Calculated properties

DFT (r2SCAN) run on KNaTe (space group Pnma), (001) surface, 13.9 Å film finished: calculated E_gap = 2.38 eV
DFT (PBE) run on CuPt-ordered InAlP2 (space group R3m), (11-20) surface, 8.1 Å film finished: calculated E_gap = 1.52 eV; vs expt.: Al0.5In0.5P (alloy, F-43m): smallest direct gap 2.69 eV (film, 5 K)
HSE06@PBE run on sphalerite (zinc monosulfide) finished: calculated E_gap = 3.15 eV; vs expt.: band gap 3.54 eV (β, 300 K)
DFT (PBEsol) run on Zr2NbCN2 (space group Imm2), (010) facet, slab thickness = 4.5 Å finished: calculated E_gap = 0.00 eV
LAK run on ZrN (space group Immm) finished: calculated E_gap = 0.00 eV; vs expt.: ZrN (phase not stated): band gap 0 eV (metallic, no gap)
HSEsol run on chalcopyrite CuTlSe2 finished: calculated E_gap = 0.00 eV
HSE06@PBE run on alpha-cristobalite SiO2 (space group P41212), (100) surface, 5.0 Å film finished: calculated E_gap = 7.62 eV; vs expt.: bulk SiO2 (phase not stated): band gap 9.0 eV (indirect)
LAK run on D023 HfAl3 (space group I4/mmm) finished: calculated E_gap = 0.00 eV; vs expt.: band gap 0 eV (metallic, no gap)